La2Pd2Pb (P4/mbm): theory against experiment

Lattice constant c: calculated: r2SCAN 3.917 Å; PBEsol 3.844 Å | experiment: 3.934 Å (diffraction)
Volume: calculated: PBEsol 24.32 Å³/atom; r2SCAN 25.3 Å³/atom; PET-MAD-S 1.6 (machine-learned potential) 25.73 Å³/atom; r2SCAN+rVV10 24.87 Å³/atom; PBE 25.69 Å³/atom | experiment: 24.87 Å³/atom (diffraction)
Lattice constant a: calculated: PBEsol 7.955 Å; r2SCAN 8.038 Å | experiment: 7.951 Å (diffraction)